DFT results

crystal; space group; method; result; experiment
Y2PdIn; Fm-3m; r²SCAN; magnetization M 0.00 Bohr magnetons per atom; -
Tl2ZnI4; I-42m; r²SCAN+rVV10; V/N 37.0 Å³/atom; Tl2ZnI4 (P21): volume 38.66 Å³/atom (diffraction)
Ca2MnCdSb2F2; P-4m2; HSE; calculated band gap 1.34 eV; -
BaPt2B2; I4/mmm; r²SCAN, from the optical spectrum; plasma frequency ωp of the free electrons 3.72 eV; -